formula  space group  system  functional  remark  result  measured
Rb₂In₂PoTe  P-1  -  DFT-r2SCAN  -  D_calc 4.979 g/cm³; mean nearest-neighbor separation 3.224 Å; a 7.178 Å; unit-cell edge length b 7.180 Å; lattice constant c 9.979 Å; average bond length from Po to its 2 closest atoms 3.061 Å  -
LaFeCN  P4/nmm  (100) surface, thickness t = 7.2 Å  BLYP  doubtful: it includes the strain energy of another functional's geometry  surface energy 1.43 J m-2  -
Zr₃Te₂  I4/mmm  -  DFT (LDA)  -  density of electronic states g(E) within roughly 0.4 eV on either side of the Fermi level 0.780 states/eV per atom  -
La6Mn2InGaS14  P3  -  r2SCAN+rVV10  not the ground state  harmonic mean of the directional hole effective masses 2.729 mₑ; maximum atom-resolved spin moment 4.404 Bohr magnetons; energy of mixing ΔE_mix (reference states: La₃MnGaS₇ and La₃MnInS₇, both in space group P63) 1.477 meV/atom  -
TaPd3  P63/mmc  -  vdW-DF3-opt2  -  V/N 15.3 Å³ per atom  TaPd3 (I4/mmm): volume = 15.01 Å³/atom (diffraction)
HfZr₃CN₃  P4mm  (110) surface, thickness t = 9.1 Å  DFT-PBEsol  -  density of electronic states g(E) within roughly 0.2 eV on either side of the Fermi level 0.310 states/eV per atom  -
Ti₂Si  P-62m  -  WC  -  theoretical bandgap energy 0.00 eV  -
SrSiAs2O8  -  (100) film, about 12 Å thick (on the ordered crystal's own axes), with Se for the outermost O  optB88-vdW  -  work function Φ 6.56 eV  -
Ta₄TiPt₃  Cmmm  -  DFT-PBEsol  -  ΔEf -0.52 eV per atom  -
Hf4GaSnN2  P-6m2  neutral O interstitial, 32-atom cell  BLYP  -  density of electronic states g(E) within roughly 0.4 eV on either side of the Fermi level 0.354 states/eV per atom  -
InGaAsSb  P4mm  (110) surface, thickness t = 10.8 Å  DFT-PBEsol  -  work function Φ 4.29 eV  -
TaB  Fm-3m  -  DFT-r2SCAN  -  a 4.583 Å; D_calc 13.23 g/cm³; mean nearest-neighbor separation 2.292 Å; average bond length from Ta to its 6 closest atoms 2.292 Å  TaB (orthorhombic, Cmcm): density = 14.29 g/cm³ (X-ray density)
Ga2Si2O7  P21/c  (010) surface, 4.7 Å film  BEEF-vdW  -  electron affinity (EA) 5.21 eV  -
NbWGe₄  C2/m  -  DFT-PBEsol  -  theoretical bandgap energy 0.00 eV  -
HfNiZn11  P-1  neutral O interstitial, 26-atom cell  DFT-HSE06  -  density of electronic states g(E) within roughly 0.4 eV on either side of the Fermi level 0.231 states/eV per atom  -
CsNa4LiBi2  P3m1  -  PET-MAD-S 1.6+D3(BJ) (machine-learned potential)  -  Voigt–Reuss–Hill shear modulus 8.70 GPa; Hill Young's modulus EH 21.75 GPa; elastic tensor component C11 33.18 GPa; elastic tensor component C12 13.91 GPa; elastic tensor component C13 2.30 GPa; elastic tensor component C33 29.45 GPa  -
CaMgSb₂  Pmmn  Sb_Mg⁰, 32-atom simulation cell, with respect to the elemental phases  DFT-r2SCAN  -  E_f 2.54 eV  -
Al₆As₅Sb  R3  v_Al⁰ (site 4 of 4), 48-atom simulation cell, with respect to the elemental phases  DFT (LDA)  doubtful: it includes the strain energy of another functional's geometry  E_f 4.26 eV  -
Ti₄AuC₂As  P-6m2  (11-20) surface, thickness t = 4.6 Å  DFT-PBEsol  -  surface energy 2.29 J m-2  -
ZrTi6Ge4  C2/m  Al substituting for Ge (10-fold site), 1 in 12  DFT-r2SCAN  -  a 9.478 Å; unit-cell edge length b 5.476 Å; lattice constant c 7.719 Å; average distance from the impurity site to the 10 nearest atoms 2.757 Å; change in cell volume per atom 0.493 %  -
FeRh₄Si₂  R-3m  (10-11) surface, thickness t = 6.9 Å  DFT-PBEsol  -  work function Φ 4.53 eV  -
TaNiAl₂  P4/mmm  -  DFT-HSE06  -  theoretical bandgap energy 0.00 eV  -
PbC₄O₄  I4₁/amd  v_C⁰ (3-fold site), supercell of 36 atoms  mBEEF  -  net spin magnetic moment per cell 2 Bohr magnetons; maximum atom-resolved spin moment 0.833 Bohr magnetons  -
Ti2MoNi  P4/mmm  (110) surface, 8.7 Å film  v2-sregTM  -  density of electronic states g(E) within roughly 0.2 eV on either side of the Fermi level 1.064 states/eV per atom  -